DFT results

Calculations on Mo1 S3 Se1 Ta1 [P3m1] (uniaxial strain ε = -2% along [1$\bar{1}$00]) with rev-vdW-DF2 yield a cell parameter a of 3.233 Å, a c of 12.47 Å, a mass per unit volume of 6.564 g/cm^3, an avg. NN distance r$_{NN}$ of 2.449 Å, a min. Ta–1NN distance of 2.435 Å and a longest Ta–neighbour distance in the first coordination sphere of 2.588 Å. Calculations on Cs2 O12 Sr1 V4 [P4/mmm] (pressurized to 6 GPa) with PBEsol yield a relative volume change of -8.518 %. When SnO2 (P42/mnm) is measured, the volume is 11.92 Å³/atom (diffraction). With rev-vdW-DF2, we obtain for tin(IV) oxide [P6$_4$22] an atomic volume of 23.0 A^3/atom. With PBEsol, we obtain for ordered In$_{0.75}$Ga$_{0.25}$As [R3m] (+0.8% biaxial strain parallel to (0001)) an energy relative to the unstrained structure of 1.262 meV/atom and a mean in-plane normal stress in the tension-positive convention of 0.928 GPa.